First-principles data

Au3AgZr8Hf4 [#139]; PBEsol; volume per atom: 20.6 Å^3/atom
PbCuLuSe3 [#63], Cd_Lu, 1 in 6; HSE06 (remark: doubtful: it includes the strain energy of another functional's geometry); ΔE_sub: 4.83 eV
CuRh5(010) [#12], 7.5 Å film; HISS; E_vac − EF: 5.20 eV
BiCdS2Cl [#12], Te_Cl, 1 in 6; PBEsol; net spin magnetization integrated over the cell: 1 Bohr magnetons; maximum local spin moment: 0.391 Bohr magnetons
NiPt3La4 [#25], Pd_Ni, 1 in 4; r2SCAN+rVV10; ΔE_sub: -1.24 eV
Co2ZrP2(100) [#139], 7.3 Å film; r2SCAN; net magnetization: 0.15 μB/atom
FeCo3Ni8 [P-31m], (10-10) surface, 11.0 Å film; HSE06 (remark: doubtful: the cells may be in different spin or electronic states, so their differences needn't come from the stated change); density of states within about 0.2 eV of the Fermi energy: 0.165 states/eV per atom; spin polarization around the Fermi energy: 2.75 %; maximum local spin moment: 3.403 Bohr magnetons
AlCuIrNb [#216]; PET-OMat-S+D3(BJ) (machine-learned potential) (remark: without LO-TO splitting); highest optical phonon frequency at Γ: 288 cm-1
BiCuS2(100) [#43], 7.6 Å film; r2SCAN; ionisation energy: 4.35 eV
Sb5As3Se12 [Pm]; HSE06+D3; average distance from Sb to its 3 nearest neighbors: 2.685 angstrom; average distance from As to its 3 nearest neighbors: 2.505 angstrom
ordered Mg0.25Cd0.75S0.75Se0.25 [#1]; MS1; calculated largest energy gap near the Fermi level: 1.736 eV; calculated gap between the highest occupied and lowest unoccupied levels: 1.736 eV
InBiO3(001) [#62], 8.4 Å film; LDA (remark: doubtful: it includes the strain energy of another functional's geometry); surface energy γ: 1.20 J m⁻²
Cu3Mo2O9 [P-1]; HSE06; calculated largest energy gap near the Fermi level: 3.227 eV; calculated gap between the highest occupied and lowest unoccupied levels: 3.227 eV; maximum local spin moment: 0.765 Bohr magnetons [experimental value: Cu3Mo2O9 (monoclinic P2_1/m, P21/m): ordered moment 0.69 μB (for Cu, 1.6 K, neutron powder diffraction)]
Al3In2BAs6 [#8], Ga_In (site 2 of 2), 1 in 6; PBEsol; ΔE_sub: -0.42 eV
ordered GeS0.5Se0.5 [#156], Cl_S (site 1 of 3), 1 in 12; PBEsol; lattice parameter a: 3.853 angstrom; lattice parameter c: 19.48 angstrom; average distance from the impurity site to the 6 nearest atoms: 2.852 angstrom; per-atom volume change ΔV/V0: 1.254 %
Ru5TiSi4 [#123], Zn_Si (site 2 of 2), 1 in 16; r2SCAN; density of states within about 0.4 eV of the Fermi energy: 0.221 states/eV per atom
ordered Cd0.875Zn0.125S0.25Se0.75 [#6], V_Se⁰ (site 5 of 6), 32-atom cell; HSE06; mean outward displacement of first-shell atoms from the defect site: -0.186 angstrom; greatest distance moved by any host atom: 0.883 angstrom
Ag9Al2Sn [P4/mmm], Ga substituting for Al, 1 in 4; PBEsol; ΔE_sub: 0.25 eV
ordered Hf0.5Ti0.5Pd2Al [#187], Ga_Al, 1 in 8; PBEsol; ΔE_sub: 0.28 eV
H4MnPO5F [#2]; r2SCAN; maximum local spin moment: 4.428 Bohr magnetons
Rh3Sn7 [Im-3m], neutral Sn vacancy (4-fold site), 40-atom cell, Rh-rich; LDA (remark: doubtful: it includes the strain energy of another functional's geometry); formation energy: 0.60 eV
Fr2NaRhF6 [Fm-3m], Pb substituting for Na, 1 in 4; vdW-DF2; net spin magnetization integrated over the cell: 0.999 Bohr magnetons; maximum local spin moment: 0.270 Bohr magnetons
Zn2AgHf2(100) [#127], 10.0 Å film; HSE06 (remark: doubtful: it includes the strain energy of another functional's geometry); surface energy γ: 1.98 J m⁻²
BaNbAs [P4/nmm], neutral As-on-Nb antisite, 24-atom cell, from the pure elements; HSE06 (remark: doubtful: it includes the strain energy of another functional's geometry); formation energy: 0.79 eV
ordered Ba0.5Ca0.5RhGe [#99], As_Ge (site 2 of 2), 1 in 8; PBEsol (remark: doubtful: the average over energy may be far from the value at the Fermi level itself, and can even change the other way); density of states within about 0.4 eV of the Fermi energy: 0.532 states/eV per atom
K2Al2SeS3 [P1]; HSE06; E_f: -1.38 eV per atom
Au3Ti2(100) [#129], 6.7 Å film; r2SCAN; net magnetization: 0.25 μB/atom
Cu2Ir(0001) [#164], 18.8 Å film; PBEsol; surface energy γ: 2.01 J m⁻²
Zr3Sc2C4 [#12]; vdW-DF2 (remark: doubtful: it includes the strain energy of another functional's geometry); E_f: -0.86 eV per atom
Y3MoC3 [Cmcm], neutral Mo-on-Y antisite (site 1 of 2), 28-atom cell; r2SCAN; mean outward displacement of first-shell atoms from the defect site: -0.139 angstrom; greatest distance moved by any host atom: 0.333 angstrom
AuGeP2 [I-42d], (110) surface, 9.8 Å film; PBEsol; E_vac − EF: 5.07 eV
Zn8NbZr2Hf [#8], Hf_Zn⁰ (site 3 of 4), 36-atom cell, from the pure elements; vdW-DF3-opt2 (remark: doubtful: it includes the strain energy of another functional's geometry); formation energy: 0.61 eV